Computed values

With revPBE+D3, we obtain for rock-salt RbBr [Fm-3m] a bulk modulus of 12 GPa. Experimentally, RbBr (Fm-3m) has a bulk modulus of 13 GPa (rocksalt, 293 K).
Calculations on NaYbP2S6 [P-1] with PBE0 yield a net moment of 0.10 μB/atom.
Calculations on fluorite TbO2 [Fm-3m] (4f electrons in the valence) with LDA+U yield a lattice constant a of 5.201 Å. Measurements on it find a = 5.213 Å (fluorite, 298 K).
Calculations on TlAsSe2 [P21/c] with r2SCAN+rVV10 yield a cohesive energy of 2.99 eV per atom.
With PET-OMATPES (a learned potential that was trained on r2SCAN), at its own relaxed structure and not DFT's, we obtain for tetratitanium heptaoxide [P-1] an energy of formation of -3.23 eV/atom. As measured, Ti4O7 (P-1) has a formation enthalpy of -3404.5 kJ/mol (single crystal, 298.15 K, 3rd law equilibria).
With revPBE, we obtain for orthorhombic neodymium ferrite a volume of 12.4 Å³/atom. Experimentally, it has a volume of 11.82 Å³/atom (293 K, diffraction).
With optB88-vdW, we obtain for beta-uranyl oxide a volume of 15.5 Å³/atom. In experiments on UO3 (Pm-3m), the volume is 18.06 Å³/atom (diffraction).
Calculations on KV4O10 [Cmcm] with r2SCAN+D3 yield a spin moment of V of 0.24 μB.